formula & symmetry & system & functional & result & expt. \\
\hline
ordered Hf$_{0.875}$Zr$_{0.125}$C & P4/mmm & point defect S$_\text{C}$ (site 1 of 4), 12.5% S-doped & DFT (LDA) & electronic density of states near the Fermi level (within about 0.4 eV) 0.198 states/eV per atom & - \\
ordered Sn$_{1.5}$Ge$_{0.5}$C & P3m1 & - & DFT-PBEsol & a-axis lattice constant 3.730 angstrom; lattice parameter c 9.718 angstrom; density 6.421 g/cm3; avg. NN distance r$_{NN}$ 2.263 angstrom; min. internuclear distance 2.189 angstrom & - \\
PdTa$_{2}$S$_{3}$Se$_{3}$ & Cm & - & PBE+D3(BJ) & a-axis lattice constant 12.02 angstrom; unit-cell parameter b 3.290 angstrom; lattice parameter c 10.14 angstrom; density 7.380 g/cm3; avg. NN distance r$_{NN}$ 2.446 angstrom; conventional-cell β 115.9 deg & - \\
HfIr3 & - & (111) film, about 9 Å thick, with Zr for the outermost Hf & revPBE & WF 4.19 eV & - \\
CdI2-type MgBr$_{2}$ & - & two-dimensional crystal, 2L & r2SCAN+D3(BJ) & CBM depth below vacuum 2.16 eV & - \\
NiCu$_{4}$ & - & (001)-oriented slab, approx. thickness: 11 Å, orientation: {311} (parent cubic basis), substitution: Fe for outermost Cu & BLYP & net spin moment 0.68 μB per atom & - \\
ordered Si$_{1.5}$Ge$_{0.5}$C & P3m1 & point defect Ge$_\text{C}$[0] (site 2 of 2), 24-atom cell, μ$_{i}$ = μ$_{i}$(pure element) & DFT-PBEsol & formation enthalpy 1.16 eV & - \\
3R-MoS$_{2}$ & - & two-dimensional crystal, thickness 1 layer & r2SCAN+D3(BJ) & IP 6.11 eV & MoS2 (2H monolayer, P63/mmc): ionisation energy 6.02 eV (monolayer, UPS) \\
MoNi(1 0 1) slab & P4/mmm & film thickness 12.8 Å & DFT-PBE & electronic density of states near the Fermi level (within about 0.2 eV) 1.004 states/eV per atom & - \\
ZnS & - & (10$\bar{1}$0)-oriented slab, approximately 13 Å thick, with Te on the outermost S sites & DFT-PBE & avg. NN distance r$_{NN}$ 2.370 angstrom; geometric thickness (center to center of the outermost atoms) 12.47 angstrom; minimum distance d$_{min}$ from a substitution site to any atom in the rest of the slab 2.517 angstrom & - \\
1T-HfS$_{2}$ & - & point defect N$_\text{S}$, on 1 of 18 sublattice sites & PET-OMat-S+D3(BJ) (machine-learned potential) & ΔE$_{sub}$ 1.31 eV & - \\
Co2GaAl2 & P3m1 & Cu substituting for Al (6-fold site), 1 in 12 & DFT-PBEsol & ΔE$_{sub}$ 1.54 eV & - \\